Calculated properties

Compound & Symmetry & Case & experimental value & Functional & Remark & Result \\
\hline
TiPt2O6 & P-31m & - & - & DFT-PBEsol & doubtful & hole mass (harmonic mean over directions) 1.485 m_e \\
In4Al3P6Bi & Cm & - & - & DFT-r2SCAN & - & volume 25 Å³/atom \\
ScZr2PdCu2Al3 & Amm2 & - & - & AM05 & - & volume 17 Å³/atom \\
AgCu2Sn & P4mm & - & - & DFT-HSE06 & - & lowest optical phonon at the zone centre (negative if imaginary) 64.45 cm⁻¹ \\
AsP3O4F4 & P1 & - & - & r2SCAN+D3(BJ) & - & energy of formation -1.9 eV/atom \\
NbWMo4 & Cmmm & - & - & DFT-r2SCAN & - & phonon-limited resistivity at 300 K 6 μΩ cm \\
ZrSi5C4Ge2 & P3m1 & - & - & HSE12s & - & density of states within about 0.4 eV of the Fermi level 0.202 states/eV per atom \\
K2LiIrBr6 & P-3m1 & - & - & DD-PBE0 & - & computed band gap 4.3 eV \\
Cd2GeSn3Se6 & C2/m & - & - & DFT-PBEsol & doubtful: the cell and its end members may not have kept one structure & energy of mixing from CdSnSe2 and GeSnSe2 in the P4/mmm structure 6.583 meV/atom \\
CuInGa4Se8 & P-42m & - & - & SG4 & - & volume 24 Å³/atom \\
TiNbO4 & I-4m2 & - & - & DFT-PBEsol & doubtful: it relaxed to a cell whose proportions differ from the given one's by over 8% & volume 12 Å³/atom \\
V6Nb & R-3 & - & - & DFT-r2SCAN & without LO-TO splitting & top optical phonon 256 cm-1 \\
La2CuSi & Pmm2 & - & - & DFT-r2SCAN & - & density of states within about 0.2 eV of the Fermi level 0.669 states/eV per atom; mean Fermi velocity 2.607 10⁵ m/s; Drude plasma energy (mean over directions) 2.429 eV; resistivity times mean free path, ρλ (mean over directions) 26.42 10⁻¹⁶ Ω m² \\
CoNiAgIr & Pmm2 & +0.5% uniaxial strain along [010] & - & SevenNet-l3i5 (machine-learned potential) & - & lowest optical phonon at the zone centre (negative if imaginary) 64.73 cm⁻¹ \\
MgZn4Te5 & I-4m2 & - & - & PET-MAD-S 1.6 (machine-learned potential) & - & volume 29 Å³/atom \\
Sr2PtPd3 & R-3m & - & - & DFT-r2SCAN & - & volume 20 Å³/atom \\
CaAuB & P-6m2 & on the lattice of CaIrB & - & LDA (VWN) & - & density of states within about 0.2 eV of the Fermi level 0.591 states/eV per atom \\
BaSr2CaTe4 & Cmmm & - & - & DFT-r2SCAN & - & static permittivity 11 \\
Be3HgZn2Te6 & P3m1 & - & - & DFT-PBEsol & doubtful & mean electronic relative permittivity 8.879; long-wavelength refractive index (mean over directions) 2.980 \\
ZrTi3Pb2O4 & Amm2 & - & - & DFT-r2SCAN & - & mean distance from Ti to its 4 nearest neighbours 2.040 Å \\
CeCoGe3 & I4mm & +0.5% uniaxial strain along [100] & - & DFT-PBEsol & - & density of states within about 0.2 eV of the Fermi level 1.286 states/eV per atom; energy relative to the unstrained cell 0.215 meV/atom; uniaxial stress, positive in tension 0.804 GPa \\
ordered In0.25Al0.75N & R3m & - & - & PET-MAD-S 1.6+D3(BJ) (machine-learned potential) & - & mean lattice thermal conductivity at 300 K 86.41 W/(m K); lattice thermal conductivity across the c axis at 300 K 117.0 W/(m K); lattice thermal conductivity along the c axis at 300 K 25.19 W/(m K); mean lattice thermal conductivity at 300 K with a single isotope of each element 86.88 W/(m K) \\
AuCuIn2O4 & P-6m2 & at 4 GPa & - & DFT-HSE06 & - & lowest optical phonon at the zone centre (negative if imaginary) 33.50 cm⁻¹ \\
MgCd2HgSe4 & I-42m & -1.2% biaxial strain in the (001) plane & - & PET-MAD-S 1.6 (machine-learned potential) & - & energy relative to the unstrained cell 1.125 meV/atom; mean in-plane stress, positive in tension -0.520 GPa \\
ordered WSe1.25Te0.75 & P3m1 & +2% uniaxial strain along [1-100] & - & r2SCAN+rVV10 & - & lattice constant a 3.432 Å; lattice constant c 27.03 Å; density 9.221 g/cm³; mean distance to the nearest neighbour 2.598 Å; shortest distance from W to its first shell of neighbours 2.541 Å; longest distance from W to its first shell of neighbours 2.719 Å \\
Sc2InAl2GaN6 & Pm & - & - & DD-RSH-CAM & - & computed band gap 3.3 eV \\
Li2SiF6 & P-31m & - & - & TM & - & computed band gap 8.7 eV \\
CdTlAs3O6 & R3 & - & - & vdW-DF & - & volume 20 Å³/atom \\
BaMg2H6 & P4/mmm & - & - & LAK & - & hole mass (harmonic mean over directions) 0.727 m_e \\
RbBiO2 & C2/c & - & a = 8.062, b = 8.389, c = 5.981 Å (single crystal, single-crystal diffraction, on the paper's own axes) & DFT-PBEsol & - & density 6.461 g/cm³; lattice constant a 8.031 Å; lattice constant b 8.418 Å; lattice constant c 5.989 Å; mean distance from the Rb site to its 6 nearest neighbours 2.925 Å \\
NaAsSe2 & R-3m & - & NaAsSe2 (Pc): volume 25.47 Å³/atom (100 K, diffraction) & DFT-HSE06 & - & volume 23 Å³/atom \\
BaZn & P4/mmm & on the lattice of BaMg & - & DFT-PBEsol & - & phonon-limited resistivity at 300 K 45 μΩ cm \\